DFT results

With PBE+D3, we obtain for lead substituting for antimony (Pb_Sb) (3-fold site) in Sb2SSeI2 (No. 11) (sublattice concentration 1/8) (remark: doubtful: it includes the strain energy of another functional's geometry) a substitution energy E_sub of 0.11 eV.
Calculations on lead substituting for gallium (Pb_Ga) in Ga2Ag2TeSe3 (No. 42) (sublattice concentration 1/8) with DFT (PBEsol) yield a substitution energy E_sub of 0.98 eV.
With PBE+D3, we obtain for a neutral Br-on-Cl antisite in Sr2H2ClBr (P4mm) (24-atom cell, from the pure elements) (remark: doubtful: it includes the strain energy of another functional's geometry) a ΔEf of 0.43 eV.
With DFT (PBEsol), we obtain for the magnesium cadmium zinc oxide MgCd2ZnO4 (No. 47) an E_form of -1.45 eV per atom.
Calculations on a (11-20) slab of Ge2Sn (No. 164) (6.4-Å-thick slab passivated with hydrogen) with r2SCAN meta-GGA yield an EA of 3.69 eV.
With CHGNet 0.3.0 (machine-learned potential), we obtain for L12 PtAu3 (Pm-3m) a bulk modulus K of 162 GPa.
With PBE+D3, we obtain for the Au-Cd compound Au3Cd2 (No. 12) (remark: doubtful: it includes the strain energy of another functional's geometry) an E_form of -0.28 eV per atom.
With r2SCAN meta-GGA, we obtain for a (1 0 0) slab of Y-Sc-Pb compound YScPb (No. 139) (thickness t = 9.0 Å) a computed energy gap of 0.00 eV.
With rev-vdW-DF2, we obtain for a two-dimensional crystal of SnSO4 (tin(II) sulfate) (No. 62) (1 ML) a mean nearest-neighbour (NN) spacing of 1.605 angstrom, a distance between the outermost atomic planes of 4.989 angstrom, an a-axis length of 5.402 angstrom and a b lattice parameter of 9.329 angstrom.
With r2SCAN meta-GGA, we obtain for phosphorus substituting for germanium (P_Ge) (site 1 of 7) in lead germanide PbGe7 (No. 156) (sublattice concentration 1/28) a D(E) averaged from about 0.4 eV below to about 0.4 eV above EF of 0.182 states/eV per atom.
Calculations on a (0 0 1) slab of HfGe2 (hafnium digermanide) (No. 63) (thickness t = 9.4 Å) with DFT (PBE) yield a computed energy gap of 0.00 eV. Measurements on bulk HfGe2 (Cmcm) find a band gap of 0 eV (a metal, no gap).
With r2SCAN meta-GGA, we obtain for antimony substituting for vanadium (Sb_V) in a sheet of VF4 (vanadium(IV) fluoride) (sublattice concentration 1/4) an EA of 6.66 eV.
Calculations on a (1 1 0) slab of bismuth niobium telluride BiNbTe4 (No. 74) (thickness t = 5.7 Å) with DFT (PBEsol) (remark: doubtful: the gap is so narrow that the bands may be crossed or inverted) yield a computed energy gap of 0.06 eV.
With rVV10, we obtain for a two-dimensional crystal of ordered W0.5Mo0.5O3 (No. 6) (N = 2 layers) an average electron effective mass of 0.56 m_0.
Calculations on scandium substituting for titanium (Sc_Ti) in GeTiO4 (No. 113) (sublattice concentration 1/4) with PET-OMat-S (machine-learned potential) yield a substitution energy E_sub of 1.17 eV.
Calculations on a (11-20) slab of GaInPSb (No. 156) (thickness t = 6.4 Å) with DFT (PBE) yield a mean nearest-neighbour (NN) spacing of 2.524 angstrom, a film thickness t from the outermost nuclear positions of 5.195 angstrom and a shortest interatomic distance of 2.373 angstrom.
Calculations on M'-type yttrium orthotantalate with DFT (PBE) yield an a-axis length of 5.142 angstrom, a b lattice parameter of 5.525 angstrom, a c-axis lattice parameter of 5.330 angstrom, a density ρ of 7.369 g/cc, a mean nearest-neighbour (NN) spacing of 1.984 angstrom and a cell angle beta (conventional cell) of 96.44 deg. Experimentally, YTaO4 (P2/c) has a = 5.108 Å (powder XRD, on the paper's own axes). Experimentally, YTaO4 (M' monoclinic, P2/c) has a density of 7.55 g/cm³ (lightly doped phosphor).
Calculations on a neutral cadmium vacancy defect (Vac_Cd) (site 2 of 2) in ordered Cd0.25Zn0.75O (No. 156) (48-atom simulation cell, with respect to the elemental phases) with r²SCAN+D3(BJ) yield a ΔEf of 5.09 eV.
With DFT (PBE), we obtain for the (001) surface of LuTaO4 (P2/c) (5.2 Å film) a mean nearest-neighbour (NN) spacing of 1.920 angstrom, a film thickness t from the outermost nuclear positions of 4.442 angstrom and a shortest interatomic distance of 1.830 angstrom.
With optB88-vdW, we obtain for a (11-20) slab of scandium hafnium silicide ScHfSi (No. 194) (thickness t = 4.7 Å) a vacuum work function of 2.88 eV.
With WC, we obtain for tin substituting for antimony (Sn_Sb) in rock-salt yttrium monoantimonide (No. 225) (with 25% tin) a D(E) averaged from about 0.4 eV below to about 0.4 eV above EF of 0.347 states/eV per atom.
Calculations on the (110) surface of HfPd2 (I4/mmm) (12.1 Å film) with DFT (PBE) yield a mean nearest-neighbour (NN) spacing of 2.741 angstrom, a film thickness t from the outermost nuclear positions of 9.557 angstrom and a shortest interatomic distance of 2.703 angstrom.
With DFT (PBE), we obtain for a neutral Se vacancy in a sheet of GaSe (36-atom cell) a distance between the outermost atomic planes of 5.083 angstrom, an average outward displacement of the defect's nearest neighbors of -0.262 angstrom and a maximum host-atom displacement Δr_max of 0.316 angstrom.
Calculations on the (11-20) surface of AlGaMgO4 (R3m) (4.7 Å film) with DFT-LDA (remark: doubtful: it includes the strain energy of another functional's geometry) yield a surface energy γ of 1.32 J m-2.